HSE06 run on Cd3Zn7Al4Se15 (space group Cm) finished: theoretical Eg (direct) = 2.60 eV
r²SCAN+rVV10 run on LiSr2CuAs2 (space group P-6m2, #187) finished: net magnetization = 0.00 μB/atom
r2SCAN run on Ti2VCrBC3 (space group Cmcm, #63) finished: E_f = -0.73 eV per atom
a search for hops corrected in HSE06 (with a learned potential, which alone relaxed some or all structures) run on tetragonal Pb3O4 finished: HSE06 migration barrier of interstitial Cu along the lowest-energy path = 0.81 eV
r2SCAN run on HfTiAu2 (space group P4mm) (remark: the magnetic order is undecided) finished: maximum on-site magnetic moment = 0.49 Bohr magnetons, magnetisation μ0M = 0.00 T, abs(P(EF)) = 0.00 %, energy of the lowest non-ferromagnetic order relative to the ferromagnetic state = -3 meV per magnetic atom
r²SCAN+U+rVV10 run on NiSe2O7 (space group P21) finished: density = 3.92 g cm⁻³, E_compound − E_competing phases = 36 meV/atom
r2SCAN run on HfAl12 (space group P63/m, #176) finished: density = 3.91 g cm⁻³, E_compound − E_competing phases = 107 meV/atom, cohesive energy = 3.83 eV per atom, N(EF) = 0.46 per eV per atom
r2SCAN run on ZrCo2Be2 (space group C2/m), no spin finished: density = 6.52 g cm⁻³, cohesive energy = 4.67 eV per atom, N(EF) = 0.55 per eV per atom
r2SCAN run on Ca2Al2Ge2Te (space group R-3m, #166) finished: E_f = -0.87 eV per atom
r²SCAN+rVV10 run on ZnIn2As2Te (space group P3m1, #156) finished: density = 5.62 g cm⁻³, E_compound − E_competing phases = 10 meV/atom, cohesive energy = 3.01 eV per atom
r2SCAN run on W2TeSe3 (space group R3m, #160), (01-18) facet (remark: may be polar) finished: specific surface energy = 0.40 J m⁻²
r2SCAN run on Mn2Ni2Sn3 (space group Pnma, #62) finished: maximum on-site magnetic moment = 3.54 Bohr magnetons, magnetisation μ0M = 0.00 T, abs(P(EF)) = 0.00 %, energy of the lowest non-ferromagnetic order relative to the ferromagnetic state = -25 meV per magnetic atom
r2SCAN run on Sr2CdMoO6 (space group P21/c, #14) finished: average volume per atom = 13.6 Å3/atom
r2SCAN run on Sc5ON4 (space group I4/m, #87) finished: average volume per atom = 11.3 Å3/atom
HSEsol run on Mg2As2O7 (space group Fd-3m, #227) finished: average volume per atom = 9.3 Å3/atom; vs measured: Mg2As2O7 (C2/m): volume 11.77 Å³/atom (diffraction)
r²SCAN+rVV10 run on KGaSb2 (space group P42/mnm, #136) finished: theoretical Eg (direct) = 1.04 eV
r2SCAN run on TiCoRu2Al2 (space group P-3m1, #164) finished: E_f = -0.73 eV per atom
r2SCAN run on Al34(NH)4(NH2)N31 (space group Cm, #8) finished: incompressibility = 187 GPa
r2SCAN run on LiAuAl2 (space group Fm-3m, #225) finished: net magnetization = 0.00 μB/atom
r2SCAN run on Mn2Pd5Sn (space group Pbam, #55) finished: E_f = -0.52 eV per atom
r²SCAN+rVV10 run on Ra(NO3)2 (space group R-3m, #166), (0001) facet finished: specific surface energy = 0.08 J m⁻²
r²SCAN+rVV10 run on AgGa3Te5 (space group P213, #198) finished: incompressibility = 24 GPa
r2SCAN run on IrPt4Cu7Au2Ga2 (space group P2/m, #10) finished: average volume per atom = 13.8 Å3/atom
r2SCAN run on Cs7Rb (space group Fm-3m, #225) finished: density = 1.76 g cm⁻³, E_compound − E_competing phases = 12 meV/atom, cohesive energy = 0.69 eV per atom, N(EF) = 1.25 per eV per atom